With PBEsol, we obtain for SnIn$_{2}$Te$_{4}$ in I$\bar{4}$m2 a density of states within about 0.2 eV of the Fermi level of 0.438 states/eV per atom.
With PET-MAD-S 1.6 (machine-learned potential), we obtain for LuAlTa$_{2}$Se$_{8}$ in Cm a formation energy of -0.9 eV/atom.
With SCAN, we obtain for Sc$_{2}$InAlO$_{6}$ in R3 a theoretical smallest direct gap of 4.000 eV.
Calculations on TaSnSe4 in P2/m with r2SCAN+D3(BJ) yield a density of 6.806 g/cm³, a mean distance to the nearest neighbour of 2.615 Å, a lattice constant a of 6.087 Å, a lattice constant b of 3.657 Å, a lattice constant c of 6.747 Å and a β of the conventional cell of 91.13 °.
With LAK, we obtain for GdVO4 in I41/amd (+1% biaxial strain in the (110) plane) a hole mass (harmonic mean over directions) of 5.290 m_e and a largest spin moment on one atom of 6.702 μB.
With r2SCAN, we obtain for a two-dimensional crystal of GeP (+0.5% equibiaxial in-plane strain) an electron effective mass of 0.26 m_e.
Calculations on AuGaSe2 in P3m1 (at 2 GPa) with PBE yield a density of states within about 0.2 eV of the Fermi level of 0.289 states/eV per atom.
Calculations on beta-Ag2Te in P21/c (+4.5% biaxial strain in the (001) plane) with PBE (remark: doubtful: the gap is so narrow that the bands may be crossed or inverted) yield a theoretical smallest direct gap of 0.153 eV.
Calculations on HfTi$_{2}$TaO$_{8}$ in Imm2 with MACE-MPA-0 (machine-learned potential) yield a bulk modulus of 192 GPa.
With r2SCAN, we obtain for ordered W$_{0.5}$Mo$_{0.5}$N in Pmc2$_{1}$ ((100)-plane biaxial strain: -3%) a lattice constant a of 2.917 Å, a lattice constant b of 4.863 Å, a lattice constant c of 5.488 Å, a density of 13.13 g/cm³, a mean distance to the nearest neighbour of 2.126 Å and a shortest distance from Mo to its first shell of neighbours of 2.150 Å.
With PBE, we obtain for BaSrHfZrO$_{6}$ in F$\bar{4}$3m (+2% (001) biaxial strain, out-of-plane dimension fixed) an energy relative to the unstrained cell of 12.73 meV/atom and a mean in-plane stress, positive in tension of 6.932 GPa.
Calculations on Y$_{6}$ScGaN$_{8}$ in C2/m with PBE (remark: doubtful: the gap is so narrow that the bands may be inverted) yield a hole mass (harmonic mean over directions) of 0.406 m_e.
With vdW-DF, we obtain for Mg$_{6}$CdZnO$_{8}$ in C2/m ([100] axis strained uniaxially by +2.25%) a hole mass (harmonic mean over directions) of 1.102 m_e, an energy relative to the unstrained cell of 4.366 meV/atom and a uniaxial stress, positive in tension of 5.760 GPa.
Calculations on K$_{2}$TaNbO$_{6}$ in Fm$\bar{3}$m with r2SCAN yield a formation energy of -2.8 eV/atom.
With PBEsol, we obtain for NaHF$_{2}$ in R$\bar{3}$m (remark: without LO-TO splitting) a highest zone-center phonon of 1845 cm-1. When it is measured, the highest zone-centre phonon is 1500 cm⁻¹ (A2u, HF2 asymmetric stretch, broad band, vibrational and neutron spectroscopy).
Calculations on Cs$_{6}$CoZnCl$_{10}$ in I$\bar{4}$2m with PET-OMat-S (machine-learned potential) yield a lowest optical phonon at the zone centre (negative if imaginary) of 22.61 cm⁻¹.
Calculations on hexagonal ZnSe ((0001)-plane biaxial strain: +3%) with PBEsol yield a lowest optical phonon at the zone centre (negative if imaginary) of 46.14 cm⁻¹.
Calculations on TiTaO4 in P-4m2 (on the lattice of ScTaO4) with LDA yield a mean distance to the nearest neighbour of 1.973 Å and a mean distance from the Ti site to its 4 nearest neighbours of 1.983 Å.
Calculations on TiTa$_{2}$Al$_{9}$ in Fmmm ((001)-plane biaxial strain: +0.5%) with EAM (force field) (remark: without LO-TO splitting) yield a highest zone-center phonon of 299 cm-1.
Calculations on WNbSe$_{2}$Te$_{2}$ in P3m1 with PBE yield a density of states within about 0.2 eV of the Fermi level of 0.569 states/eV per atom.
Calculations on TiSi$_{2}$C$_{2}$Sn in Imm2 with r2SCAN yield a magnetic moment of 0.2 μB/atom.
Calculations on Ba$_{2}$Si in Fm$\bar{3}$m with SevenNet-l3i5 (machine-learned potential) yield a bulk modulus of 24 GPa.
With PET-MAD-S 1.6+D3(BJ) (machine-learned potential), we obtain for monoclinic ZrO2 in P21/c (-4.5% biaxial strain in the (001) plane) a volume of 11 Å³/atom. In the lab, unstrained ZrO2 (P21/c) shows a volume of 11.72 Å³/atom (diffraction).
With PBE, we obtain for TiNb3Ru6Al2 in P-3m1 (remark: doubtful) a density of states within about 0.4 eV of the Fermi level of 0.317 states/eV per atom.